First-principles data

[PET-OMat-S (machine-learned potential)] zinc-blende GaAs (space group F-43m), +1.2% uniaxial strain along [110]: energy relative to the unstrained cell = 1.002 meV/atom, uniaxial stress, positive in tension = 1.134 GPa
[r2SCAN] rock-salt AsSn (space group Fm3̄m, No. 225), at 4.5 GPa: density of states within about 0.2 eV of the Fermi level = 0.293 states/eV per atom, mean Fermi velocity = 15.59 10⁵ m/s, Drude plasma energy (mean over directions) = 9.114 eV, resistivity times mean free path, ρλ (mean over directions) = 9.275 10⁻¹⁶ Ω m²
[PET-MAD-S 1.6 (machine-learned potential)] NaNbSe₂ (space group P6₃/mmc, No. 194): mean lattice thermal conductivity at 300 K = 9.575 W/(m K), lattice thermal conductivity across the c axis at 300 K = 12.20 W/(m K), lattice thermal conductivity along the c axis at 300 K = 4.329 W/(m K), mean lattice thermal conductivity at 300 K with a single isotope of each element = 9.954 W/(m K)
[PBEsol] BHfSiZr (space group P4/mmm, No. 123), in the HfZrCSi lattice (remark: doubtful): Drude plasma energy (along c) = 5.649 eV
[PBEsol] KTaO3 (space group Pm-3m), at 2 GPa: Poisson's ratio (Hill average) = 0.244, longitudinal speed of sound in a polycrystal = 7.409 km/s, transverse speed of sound in a polycrystal = 4.314 km/s, elastic Debye temperature = 612.5 K [lab value: KTaO3 (Pm-3m) at ambient pressure: Poisson's ratio = 0.27; KTaO3 (cubic perovskite, Pm-3m) at ambient pressure: Debye temperature = 594 K (from elastic constants)]
[PBEsol] cubic diamond (C), biaxial ε∥ = -0.8%, (001) plane: energy relative to the unstrained cell = 2.793 meV/atom, mean in-plane stress, positive in tension = -9.666 GPa
[PBEsol] LaAl2Ge2 (space group P-3m1): energy of formation = -0.50 eV per atom
[PBE] BLaNNi (space group P4/nmm, No. 129): energy of formation = -0.96 eV per atom
[HSE06@PBE] AlBNP (space group P3m1, No. 156): computed smallest direct gap = 2.173 eV
[PBEsol] layered LiRhO2 (space group R-3m), -1% biaxial strain in the (0001) plane: computed band gap = 1.38 eV
[r2SCAN] bcc Ta: electrons' mean free path at 300 K = 3.352 nm
[PBEsol+D3(BJ)] beta-Li₃Sb, biaxial ε∥ = -0.8%, (001) plane: mean electron mass = 0.36 electron masses
[r2SCAN] Hf3WAl2C2 (space group P3m1), on the lattice of Ti3WAl2C2: computed band gap = 0.00 eV
[PET-OMAD-S (machine-learned potential)] Ba₂ClN (space group R3̄m, No. 166): energy of formation = -1.39 eV per atom
[LAK] Mg₇Zn (space group P6̄m2, No. 187): density of states within about 0.4 eV of the Fermi level = 0.321 states/eV per atom
[PBEsol] GaIn₃N₄ (space group P4̄m2, No. 115) (remark: without LO-TO splitting): top optical phonon = 602 cm⁻¹
[PET-OMAD-S (machine-learned potential)] AgCl₂Rb (space group P4/mmm, No. 123): volume = 27.2 Å³ per atom
[PBEsol] Ga₂Re (space group P6₃/mmc, No. 194): energy of formation = 0.33 eV per atom
[PBE] NiAs-type PtSb: volume = 21.4 Å³ per atom [lab value: volume = 20.20 Å³/atom (diffraction)]
[HSE06@PBE] rock-salt BaTe, biaxial ε∥ = -2%, (110) plane: computed smallest direct gap = 2.464 eV
[AM05] HgS₃Zn₂ (space group P3m1, No. 156): lowest optical phonon at the zone centre (negative if imaginary) = 36.89 cm⁻¹
[PET-OMAD-S (machine-learned potential)] SnGe4C (space group I-4m2): elastic constant C44 = 35.20 GPa, Poisson's ratio (Hill average) = 0.323, Vickers hardness (empirical estimate) = 4.757 GPa, longitudinal speed of sound in a polycrystal = 4.585 km/s, transverse speed of sound in a polycrystal = 2.343 km/s, elastic Debye temperature = 286.4 K
[PET-OMAD-S (machine-learned potential)] Al₃InP₄ (space group P4̄m2, No. 115) (remark: without LO-TO splitting): top optical phonon = 448 cm⁻¹
[SCAN] Heusler Cu₂GaSc: density of states within about 0.2 eV of the Fermi level = 0.317 states/eV per atom, mean Fermi velocity = 6.424 10⁵ m/s